DFT results

Task: estimate the DD-PBE0 result for Ca2SCl2 in R-3m.
Answer: theoretical band gap 6.0 eV

Q: What does HISS give for the (10-10) surface of Ti2Ni3Cu3 in R32 (5.9 Å film)?
A: The theoretical band gap is 0.0 eV.

Task: estimate the HSE06 result for Cs5AuAs2 in R-3m.
Answer: theoretical band gap 1.3 eV

Q: What does HSE06 give for hexagonal Ni6HfGe6 in P6/mmm, No. 191?
A: The theoretical band gap is 0.0 eV.

Task: estimate the LDA result for a (11-20)-oriented surface of hexagonal AuScSi in P-6m2, No. 187 (4.2-Å-thick slab).
Answer: theoretical band gap 0.0 eV

Task: estimate the PBEsol result for monoclinic GaAl3InBP6 in Cm, No. 8.
Answer: theoretical band gap 0.7 eV

Task: estimate the HSE06 result for monoclinic Al2BNP2 in Cm, No. 8.
Answer: theoretical band gap 1.0 eV

Task: estimate the r2SCAN result for orthorhombic Bi4Mg2EuSr in Cmcm, No. 63.
Answer: theoretical band gap 0.0 eV

Q: What does HSE12s give for orthorhombic Rh2Ti in Pnma, No. 62?
A: The theoretical band gap is 0.0 eV.

Q: What does HSE06 give for trigonal In2AuNiPd in P3m1, No. 156?
A: The theoretical band gap is 0.0 eV.

Task: estimate the HSE06 result for a (010)-oriented surface of orthorhombic Pt6Mg5Ca in Cmmm, No. 65 (12.7-Å-thick slab).
Answer: theoretical band gap 0.0 eV

Q: What does r2SCAN give for a (100)-oriented surface of tetragonal Cu8Pd in I4/mmm, No. 139 (15.3-Å-thick slab)?
A: The theoretical band gap is 0.0 eV.

Task: estimate the PBEsol result for tetragonal Ga8RhIr5La4Mg2 in I-42m, No. 121.
Answer: theoretical band gap 0.0 eV

Task: estimate the HSE12s result for an isolated sheet of gamma′-gallium selenide in R-3m, No. 166 (number of layers: 2).
Answer: theoretical band gap 2.4 eV
In the lab, GaSe (two tetralayers, P-6m2) shows a band gap of 3.0 eV (few layers, film, 2 layers, 77 K, STS).

Q: What does HSE06 give for a (110)-oriented surface of cubic AlCuCoTa in F-43m, No. 216 (10.5-Å-thick slab)?
A: The theoretical band gap is 0.0 eV.

Task: estimate the HISS result for a (11-20)-oriented surface of rhombohedral potassium hexafluoroiridate(V) in R-3m, No. 166 (3.8-Å-thick slab).
Answer: theoretical band gap 3.0 eV

Q: What does DD-RSH-CAM give for CsMg4As3 in P4/mmm?
A: The theoretical band gap is 2.1 eV.

Task: estimate the PBEsol result for the (100) surface of Fe2Ni in Pnma (10.0 Å film).
Answer: theoretical band gap 0.0 eV

Q: What does HSE06 give for a (11-20)-oriented surface of rhombohedral Hg3MgS3Se in R3m, No. 160 (8.3-Å-thick slab)?
A: The theoretical band gap is 1.9 eV.

Q: What does HSE06 give for the (100) surface of SmNi2Ge2 in I4/mmm (4.1 Å film)?
A: The theoretical band gap is 0.0 eV.

Task: estimate the r2SCAN result for a (010)-oriented surface of monoclinic V2Se3 in P21/m, No. 11 (8.2-Å-thick slab).
Answer: theoretical band gap 0.0 eV

Q: What does PBEsol give for the (100) surface of TaMoO4 in Cmmm (13.9 Å film)?
A: The theoretical band gap is 0.0 eV.

Task: estimate the r2SCAN result for a (0001)-oriented surface of rhombohedral AlGa8Pd6 in R-3, No. 148 (10.3-Å-thick slab).
Answer: theoretical band gap 0.0 eV

Q: What does HSE06 give for a (100)-oriented surface of tetragonal Cu2PtMn in I4/mmm, No. 139 (7.4-Å-thick slab)?
A: The theoretical band gap is 0.0 eV.